crystal, symmetry, experiment, theory, remark, polycrystalline transverse sound velocity [km s⁻¹], Debye temperature ΘD from the average sound velocity [K]
C2 Fe1 Sc1, P4/nmm, -, PBEsol, -, 4.303, 666.4
Ge1 Ir1 Ti1, P6̄2m, "Ge1 Ir1 Ti1 (Pnma): Debye temperature 399 K (polycrystal, calorimetric, T^3 term of low-temperature specific heat)", r²SCAN, -, 2.837, 381.3
As1 Fe1 Ta1, P6̄2m, -, r²SCAN, doubtful: it relaxed to a cell whose proportions differ from the given one's by over 8%, 2.591, 355.3
Pd1 Zn1, Pmmn, -, PBEsol, -, 1.851, 258.3
Fe2 N1 Ni1 Zn1, P4/mmm, -, SOGGA, -, 3.527, 538.5
As4 In2 Mg1 Sn1, P1, -, PET-MAD-S 1.6 (machine-learned potential), -, 2.151, 235.4
infinite-layer YNiO2, P4/mmm, -, PBEsol, -, 3.486, 519.0
Ge1 Nb4 Si3 W2, Imma, -, PET-MAD-S 1.6 (machine-learned potential), -, 3.336, 444.0